[PBE+rVV10L] tungsten ditelluride (WTe2) [No. 31], two-dimensional (2D) nanosheet, 3 layers: work function = 4.40 eV; vs observed: WTe2 (Pmn21): work function = 4.9 eV ((001) face, laser ARPES)
[DFT-LDA] GaAl2 [No. 15], (001) facet, 4.6 Å film: work function = 4.39 eV
[GGA-PBEsol] FeNiAs4 [No. 166], (11-20) facet, 6.1 Å film (remark: doubtful): work function = 4.90 eV
[r²SCAN] ScCoSi [No. 62], (010) facet, 7.9 Å film: work function = 4.17 eV
[GGA-PBEsol] TiNbGe2 [No. 65], (010) facet, 4.7 Å film: work function = 3.85 eV
[r²SCAN] Pd4Au3Ag2In3 [No. 44], (010) facet, 6.3 Å film: work function = 4.41 eV
[GGA-PBE] ordered WGe0.5Si1.5 [No. 38], (010) facet, 6.9 Å film: work function = 4.33 eV
[PW91] nickel monoaluminide (NiAl), (110)-cut slab, about 8 Å thick, with Pt for the outermost Al: work function = 5.14 eV
[PBE+D3(BJ)] Hf2TaS2Se4 [No. 8], two-dimensional (2D) nanosheet, 2 layers: work function = 5.03 eV
[r2SCAN+rVV10] MnP-type platinum silicide, (010) facet, 5.5 Å film: work function = 4.95 eV; vs observed: PtSi (Pnma): work function = 4.97 eV
[GGA-PBE] indium antimonide (InSb) [No. 44], (100) facet, 16.8 Å film: work function = 4.18 eV; vs observed: InSb (F-43m): work function = 4.77 eV (300 K, photoelectric emission)
[PW91] NbMoN2 [P-6m2], (11-20) surface, 4.4 Å film: work function = 3.75 eV
[GGA-PBE] tin disulfide (SnS2), Cl atom occupying a S lattice site in a sheet, 1 in 24: work function = 5.26 eV
[GGA-PBE] CoCu2 [I4/mmm], (001) surface, 5.6 Å film: work function = 4.67 eV
[r²SCAN] FePtNi2 [No. 47], (110) facet, 8.5 Å film: work function = 5.08 eV
[r²SCAN] ZrSeTe [P3m1], sheet, 3 layers (remark: doubtful): work function = 5.00 eV
[GGA-PBEsol] Pt3Pd2 [No. 12], (001) facet, 13.1 Å film: work function = 4.92 eV
[GGA-PBE] HfTaS2Te2, two-dimensional (2D) nanosheet: work function = 4.64 eV
[r²SCAN] TiSSe [No. 156], two-dimensional (2D) nanosheet, 3 layers (remark: doubtful): work function = 5.64 eV
[GGA-PBEsol] TiVO4 [No. 65], (100) facet, 6.4 Å film: work function = 5.51 eV
[GGA-PBEsol] TiTaS2 [Imm2], (100) surface, 4.9 Å film: work function = 4.06 eV
[DFT-LDA] gallium antimonide (GaSb) [No. 119], (100) facet, 5.4 Å film: work function = 4.51 eV; vs observed: GaSb (F-43m): work function = 4 eV (single crystal, (100) face, p-type)
[WC] AuCuSn2 [No. 164], (10-10) facet, 11.0 Å film: work function = 4.25 eV
[DFT-LDA] Li3Al2 [No. 166], (0001) facet, 9.4 Å film: work function = 4.03 eV
[r²SCAN] WMo [Imma], (001) surface, 8.9 Å film: work function = 4.76 eV
[PBE+D3(BJ)] vanadium diselenide (VSe2) [No. 164], two-dimensional (2D) nanosheet, 2 layers (remark: not the ground state): work function = 4.99 eV; vs observed: VSe2 (P-3m1): work function = 5 eV (film, 1 layer, 300 K, synchrotron photoemission)
[DFT-LDA] MoSi2-type FeAl2 [I4/mmm], (100) surface, 7.4 Å film (remark: doubtful): work function = 4.19 eV
[GGA-PBEsol] TiAl [P4/nmm], (100) surface, 8.4 Å film: work function = 3.94 eV
[DFT-LDA] FePtGa2 [No. 123], (110) facet, 6.3 Å film (remark: doubtful): work function = 5.21 eV
[GGA-PBEsol] ordered PtS0.5Se1.5 [No. 8], (010) facet, 7.4 Å film: work function = 5.31 eV
[GGA-PBEsol] titanium monosilicide (TiSi), (001)-cut slab, about 10 Å thick, with C for the outermost Si: work function = 3.23 eV
[PBE+D3(BJ)] NbMoS4 [No. 12], two-dimensional (2D) nanosheet, 2 layers: work function = 6.04 eV